First-principles data

compound; symmetry; case; method; result; experimental value
tungsten trioxide (WO3); I-42d; -; HSEsol; "calculated minimum vertical gap between the valence and conduction bands 4.69 eV; ρ 5.86 g cm⁻³; E_compound − E_competing phases 18 meV per atom"; WO3 (P21/c): smallest direct gap 3.5 eV (direct optical gap, photoelectrochemical), density 7.16 g/cm³
Ag3S4Ta; P-43m; -; DFT-HSE06; "calculated minimum vertical gap between the valence and conduction bands 3.38 eV; ρ 4.51 g cm⁻³"; -
GeO12Pb2Sc4; P-1; no spin; DFT-r2SCAN; calculated minimum vertical gap between the valence and conduction bands 2.27 eV; -
zincochromite (zinc chromite); -; -; r²SCAN+U; calculated minimum vertical gap between the valence and conduction bands 3.09 eV; -
Fe5MgO9; P-1; -; DFT-HSE06; "calculated minimum vertical gap between the valence and conduction bands 1.79 eV; ρ 4.94 g cm⁻³; E_compound − E_competing phases 83 meV per atom"; -
Na3O(OH); Pnma; -; DFT-HSE06; calculated minimum vertical gap between the valence and conduction bands 3.06 eV; -
N8P4PbSn; Pc; -; DFT-HSE06; "calculated minimum vertical gap between the valence and conduction bands 3.90 eV; calculated band gap in the presence of spin-orbit coupling 3.40 eV"; -
B3Ga2O9Tl; Cc; -; r²SCAN+rVV10; calculated minimum vertical gap between the valence and conduction bands 2.99 eV; -
AlSbTeO6; P312; -; DFT-HSE06; calculated minimum vertical gap between the valence and conduction bands 2.99 eV; -
Cd6K12Te11; P1; -; DFT-r2SCAN; calculated minimum vertical gap between the valence and conduction bands 1.74 eV; -
AgCsLa2Se4; R3m; -; DFT-HSE06; "calculated minimum vertical gap between the valence and conduction bands 2.70 eV; calculated band gap in the presence of spin-orbit coupling 2.29 eV"; -
bismuth titanate (Bi4Ti3O12); Cc; -; DFT-HSE06; "calculated minimum vertical gap between the valence and conduction bands 3.92 eV; calculated band gap in the presence of spin-orbit coupling 3.34 eV; ρ 7.92 g cm⁻³; E_compound − E_competing phases 4 meV per atom"; "Bi4Ti3O12 (orthorhombic layered perovskite (Aurivillius), Aea2): band gap 3.33 eV (powder, UV-vis diffuse reflectance spectroscopy); Bi4Ti3O12 (phase not stated): density 7.85 g/cm³ (298 K, orthorhombic crystals)"